Computed values

MACE-MPA-0 (machine-learned potential) run on MnFe (P4/mmm, #123), uniaxially strained by +1.6% along [001] finished: strain energy = 1.768 meV per atom, applied uniaxial stress (σ > 0 for tension) = 3.436 GPa
PET-MAD-S 1.6 (machine-learned potential) run on NaSnFBr2 (P4/mmm) finished: bulk modulus K = 28 GPa
DFT-PBEsol run on ordered Ta₀.₂₅Nb₀.₇₅P (Cc, #9), ordering with Cc symmetry, 38% of pairs unlike finished: E − E(C2 ordering) = 0.100 meV per atom
hybrid DFT (HSE06) run on ordered Zr₀.₅Ti₀.₅S₂ (P3̄m1, #164), (0001) in-plane biaxial strain of +3% (remark: doubtful: the step to a band edge, which was taken from another method's bands, may not hold here) finished: theoretical bandgap energy = 0.88 eV
DFT-PBE run on Al7PAs6 (Imm2), -1% biaxial strain in the (001) plane finished: strain energy = 1.617 meV per atom, average in-plane stress (σxx + σyy)/2 (tensile > 0) = -1.129 GPa
rev-vdW-DF2 run on ZrSn₃Se₈ (P3̄m1, #164) finished: volume per atom = 26.7 A^3/atom
rev-vdW-DF2 run on BN (Fm-3m) finished: ΔE relative to P63/mmc = 1729 meV per atom
DFT-PBE run on NiFe (P4mm, #99), (001) in-plane biaxial strain of -1.5% finished: magnetic moment = 1.56 μB per atom; vs observed: unstrained Fe0.5Ni0.5 (alloy, Fm-3m): saturation moment per atom = 1.69 μB (experimental value quoted from Swartzendruber et al.)
DFT-PBEsol run on ordered CrZr₀.₅Ti₀.₅N₂ (Pmm2, #25), under uniaxial strain of +1.5% in the [010] direction, other dimensions fixed finished: magnetic moment = 0.54 μB per atom
DFT-PBE run on CdCuO₂ (R3m, #160) finished: magnetic moment = 0.13 μB per atom
DFT-PBE run on CaHgGeSe3 (P-6) finished: stiffness matrix element C44 = 3.08 GPa
DFT (LDA) run on CsCl-type TlI (remark: doubtful) finished: mh* (harmonic average over directions) = 0.261 m₀
GW (G₀W₀@PBE) run on Sc₂InN₃ (P3̄m1, #164) finished: theoretical bandgap energy = 2.02 eV
Stillinger-Weber (force field) run on Zn₆S₅Se (P3m1, #156) finished: volume per atom = 20.3 A^3/atom
rev-vdW-DF2 run on MoNbVSi₆ (P2, #3) finished: volume per atom = 13.8 A^3/atom
optB86b-vdW run on ordered Sn₀.₅Si₀.₅O₂ (P2₁, #4), same cell size and shape as GeSiO₄ finished: theoretical bandgap energy = 2.52 eV
DFT (r2SCAN) run on Cd₂HgSTe₂ (Imm2, #44), uniaxially strained by +1.6% along [001] finished: strain energy = 0.536 meV per atom, applied uniaxial stress (σ > 0 for tension) = 0.377 GPa
DFT-PBE run on Ba₂CaIrO₆ (Fm3̄m, #225), uniaxially strained by +1.6% along [001] (remark: not the ground state; doubtful) finished: average DOS within approximately ±0.2 eV of the Fermi level = 0.175 states/eV per atom, spin polarization ratio near the Fermi energy = 24.97 %
DFT-PBEsol run on Sc4In2GaAlN8 (Cm) (remark: doubtful) finished: effective mass of electrons = 0.43 m₀
revPBE run on CoPtPd₂Si₄ (Pm, #6) finished: theoretical bandgap energy = 0.00 eV
DFT (r2SCAN) run on GaTe, sheet, in-plane εxx = εyy = +1.5% (remark: without LO-TO splitting) finished: highest phonon wavenumber at q = 0 (without LO–TO splitting) = 286 cm-1
WC run on CsPbClBr2 (P4/mmm) finished: volume per atom = 39.3 A^3/atom
PET-OMat-S (machine-learned potential) run on Fe₃Co₅ (Pmm2, #25), +1.6% (010) biaxial strain, out-of-plane dimension fixed finished: strain energy = 5.031 meV per atom, average in-plane stress (σxx + σyy)/2 (tensile > 0) = 2.002 GPa
DFT-PBE run on CoCu (Pm3̄m, #221) finished: magnetic moment = 0.75 μB per atom